crystal  space group  case  measured  theory  result
Ga1 In1 O3  Pna21  -  Ga1 In1 O3 (β-Ga2O3 type, C2/m): band gap 3.3 eV (approximate)  G0W0 with spin-orbit coupling  calculated bandgap 3.79 eV
tungstenite (tungsten disulfide)  P63/mmc  scheme: MBD-FI, parts: layers  -  HSE06+MBD-FI (on r2SCAN+rVV10's structures)  HSE06+MBD-FI exfoliation energy 18.7 meV/Å²
cadmium chloride (CdCl2)  P42/mnm  (110) facet  -  band alignment in G0W0 (on r2SCAN's bands)  G₀W₀ ionisation potential (IP) 9.81 eV; EA (G0W0, most stable surface) 4.92 eV
Ca1 O4 V2  Fddd  -  Ca1 O4 V2 (Pnma): volume 10.54 Å³/atom (diffraction)  r2SCAN+U  volume per atom 12.0 Å3/atom
Cs2AgTaTe4  Fddd  -  -  r²SCAN  calculated density 5.21 g/cm³; formation energy ΔE_cp relative to the most competing phases -18 meV/atom; cohesive energy 3.49 eV per atom
ordered Hg0.25Cd0.75Se2  R-3  -  -  r2SCAN+rVV10  calculated bandgap 0.66 eV
ScNi4Ge  F-43m  (100) surface, no spin  -  r²SCAN  surface formation energy 1.80 J/m^2
(CH4)(S8)  P4/n  P atom occupying a S lattice site  -  r2SCAN+rVV10, against HSE06's band edges  donor level below the CBM 2.92 eV; acceptor ionization energy 1.99 eV; energy separation between the deepest defect level and the nearest band edge 1.34 eV; peak position of the acceptor luminescence band 1.87 eV; classical barrier for nonradiative carrier capture 7.33 eV
(100) B1 O4 V1 surface  I-4  -  -  r2SCAN+U+rVV10  E_vac − E_VBM 8.96 eV
Fe1 Mn1 Nb1 Ni1 O6  R3  -  -  r2SCAN+rVV10  formation energy from the elements -2.13 eV per atom
Au4 Na1 Y2  I4/mmm  -  -  r²SCAN  magnetization M 0.00 μ_B/atom
Be4 N4 Zr1  C2/c  -  -  r²SCAN  shear modulus 119 GPa; Young's modulus 298 GPa
(010) F4 Ge1 O2 Sn1 surface  P21/c  -  -  band alignment in G0W0 (on r2SCAN's bands)  G₀W₀ ionisation potential (IP) 11.85 eV; EA (G0W0, most stable surface) 6.77 eV
CsSc2S3  P-3m1  -  -  LDA  shear modulus 44 GPa; Young's modulus 109 GPa
(01-11) As2 Cu2 Th1 surface  P-3m1  -  -  r²SCAN  surface formation energy 0.61 J/m^2
Nb4 Ni1 Tl2 W2  I4/mmm  -  -  r²SCAN  calculated bandgap 0.00 eV
(10-1) I1 In1 Pb1 Te1 surface  C2/m  -  -  r2SCAN+rVV10  surface formation energy 0.29 J/m^2
Ba4 Cu1 Ni1 O12 Ti2  C2/m  -  -  HSE  calculated E_g (direct) 1.84 eV
Pa1 Te3  P21/m  -  -  optB86b-vdW  volume per atom 31.7 Å3/atom
Be1 Ga2 N2  Cm  -  -  r²SCAN  calculated E_g (direct) 2.27 eV
Na4 P2 Se6  P21/c  -  -  the study of doping limits (r2SCAN+rVV10, against HSE06's band edges)  Fermi-level limit for hole doping, measured upward from the top of the valence band 0.94 eV; E_CBM − E_pin for n-type doping 0.88 eV; lower of the n-type and p-type doping limits 0.88 eV
nickel diphosphide (NiP2)  Pbca  -  -  r²SCAN  bulk modulus 155 GPa
Lu3 O7 Ta1  P1  -  -  HSE  calculated E_g (direct) 5.11 eV
Fe3 Mn3 Nb2 Si2 Zr2  P-6m2  -  -  r²SCAN  bulk modulus 143 GPa